DFT results

PtNi5Al2 (space group R-3m) | EAM (force field) | volume: 12.4 Å³ per atom
AlBC2Na2 (space group P-6m2), under 4 GPa | PBEsol | volume: 11.9 Å³ per atom
Ba2O6RuTi (space group P4/mmm) | PET-OMat-S (machine-learned potential) | volume: 13.2 Å³ per atom
matlockite (PbFCl) (space group P4/nmm) | PET-OMat-S (machine-learned potential) | volume: 21.1 Å³ per atom [expt.: volume 20.31 Å³/atom (diffraction)]
thallium monoselenide (space group P63/mmc), +0.5% (0001) biaxial strain | PET-OMAD-S (machine-learned potential) | volume: 32.4 Å³ per atom [expt.: unstrained TlSe (I4/mcm): volume 28.02 Å³/atom (diffraction)]
NiFe (space group Pmmm) | MEAM (force field) | volume: 11.5 Å³ per atom [expt.: NiFe (P4/mmm): volume 11.49 Å³/atom (diffraction)]
AlLa2O6Sc (space group P4/mmm), under 2.5 GPa | PBEsol | volume: 11.7 Å³ per atom
N6Ti5Zr (space group C2/m) | GFN1-xTB (tight binding) | volume: 9.2 Å³ per atom
CNNb2 (space group P4/mmm) | LDA | volume: 10.6 Å³ per atom
C6GeSi5 (space group P3m1) | PBE | volume: 10.8 Å³ per atom
wurtzite indium(III) antimonide | AM05 | volume: 35.4 Å³ per atom [expt.: InSb (F-43m): volume 33.85 Å³/atom (diffraction)]
yttrium orthoaluminate (space group R-3), +1% (0001) biaxial strain | PBEsol | volume: 11.3 Å³ per atom [expt.: unstrained YAlO3 (P63/mmc): volume 12.34 Å³/atom (diffraction)]
Sn2Si2CGe3 (space group Amm2), +0.5% uniaxial strain along [010] | GFN1-xTB (tight binding) | volume: 21.6 Å³ per atom
AlP2Sc (space group P3m1), under 1 GPa | PET-OMat-S (machine-learned potential) | volume: 23.2 Å³ per atom
CaMnNiP2 (space group I-4m2) | PBEsol | volume: 14.2 Å³ per atom
C2Ge2PbSi3 (space group P3m1) | r2SCAN | volume: 17.6 Å³ per atom